Computed values

[PBE+U] RbGaCrO₄ in Imm2: lattice constant a = 5.775 Å, unit cell dimension b = 8.888 Å, length of lattice vector c = 9.867 Å
[MS2] GeGa4Te7 in P-3m1: density of states within about 0.4 eV of the Fermi energy = 0.428 states/eV per atom
[PBE+D3(BJ)] K₅Sr₂Sb₃ in I4/mmm: effective mass of electrons = 0.15 m_0
[DFT-r2SCAN] macedonite (lead titanium oxide), -1% equibiaxial strain in (001): E_strained − E_unstrained = 1.205 meV/atom, average in-plane stress (tensile positive) = -1.486 GPa
[SevenNet-0 (machine-learned potential)] Zr₁₀Al₃Sb₃ in P6̄2m: atomic volume = 22 Å³ per atom
[PET-OMAD-S (machine-learned potential)] ZrMo2TiSi4 in Pmm2: atomic volume = 16 Å³ per atom
[HSE06@PBE] GaAl₂N₃ in Cm, +0.75% equibiaxial strain in (010): calculated smallest direct gap = 4.635 eV; vs experiment: GaAl2N3 (alloy, P63mc): band gap = 4.87 eV (film, optical transmittance and reflectance)
[TPSS] SmLuCl₆ in P6̄: net spin moment = 0.6 μ_B/atom
[DFT-r2SCAN] NbVO₅ in Pnma: largest local magnetic moment (spin contribution) = 0.000 μ_B
[SevenNet-l3i5 (machine-learned potential)] PbGe₂SiO₈ in C2, uniaxially strained by +0.5% along [100]: atomic volume = 17 Å³ per atom
[DFT-PBEsol] Fe₇Rh₄Ni₃ in Pm: atomic volume = 12 Å³ per atom
[MACE-MPA-0 (machine-learned potential)] YPdInO4 in I4mm: atomic volume = 13 Å³ per atom
[BLYP] auricupride (AuCu₃), +0.8% equibiaxial strain in (001) (remark: doubtful): mean carrier speed at the Fermi energy = 8.925 10⁵ m/s
[DFT-PBEsol] niobium disulphide, ultrathin sheet, +6% in-plane biaxial strain: density of states within about 0.2 eV of the Fermi energy = 1.018 states/eV per atom, E_strained − E_unstrained = 94.96 meV/atom, mean in-plane stress (σxx + σyy)/2 (negative in compression) = 7.205 N/m
[DFT-PBEsol] GeSiO₄ in Cmmm, uniaxially strained by +2% along [001]: lowest q = 0 optical phonon frequency ν_opt (minus sign if imaginary) = 182.2 cm-1
[DFT-PBEsol] Mg₂ZrTiO₆ in P4/mmm (remark: doubtful): hole conductivity effective mass (directional harmonic mean) = 1.632 m_0
[DFT-r2SCAN] GaSBr, ultrathin sheet: ionization potential (IP) = 6.5 eV
[DFT-r2SCAN] gallium(II) telluride, ultrathin sheet (remark: without LO-TO splitting): highest optical phonon frequency at Γ = 290 cm-1
[PET-OMAD-S (machine-learned potential)] TiTaWMo in Cmm2, +0.8% equibiaxial strain in (010): atomic volume = 16 Å³ per atom
[DFT (LDA)] LaSi₂NbO₈ in I4̄m2 (remark: doubtful: the k-points may have missed a band edge, or a crossing of bands): effective mass of electrons = 3.66 m_0
[DFT-r2SCAN] ReSSe in R3m: density of states within about 0.2 eV of the Fermi energy = 0.677 states/eV per atom, mean carrier speed at the Fermi energy = 3.600 10⁵ m/s
[DFT-PBE] Mo5B2Si in I4/mcm, at 5 GPa: density of states within about 0.4 eV of the Fermi energy = 0.596 states/eV per atom
[SCAN] Nb₃V₃C₄ in P4mm, 2.5 GPa: net spin moment = 0.2 μ_B/atom
[B3PW91] PbSiBr₆ in C2: calculated smallest direct gap = 3.524 eV